First-principles data

| compound | symmetry | system | experiment | method | theoretical smallest direct gap [eV] |
|---|---|---|---|---|---|
| ordered MoS$_{0.5}$Se$_{1.5}$ | P3m1 | under uniaxial strain of +3.6% in the [0001] direction | - | DFT-HSE06 | 1.394 |
| Cd$_4$SSe$_2$Te | Pmm2 | under uniaxial strain of -2% in the [010] direction | - | DFT-HSE06 | 1.059 |
| Na2AuScF6 | Fm-3m | - | - | DFT-r2SCAN | 1.578 |
| WMo3S8 | Pmm2 | -0.75% biaxial strain in the (010) plane | - | HSE06@PBE | 1.944 |
| Y6ScInN8 | C2/m | +1.8% shear strain between [001] and [010] | - | DFT (LDA) | 0.636 |
| ScBCO | - | 2D form | - | DFT-HSE06 | 1.208 |
| alpha-silicon nitride | - | -3.6% biaxial strain parallel to (0001), zero out-of-plane strain | unstrained Si3N4 (P31c): optical gap = 5.6 eV (powder, diffuse reflectance edge) | HSE06@PBE | 6.663 |
| FeTeSe | Pmn2$_1$ | (001) plane strained biaxially by +2% | - | GW (G₀W₀@PBE) | 0.759 |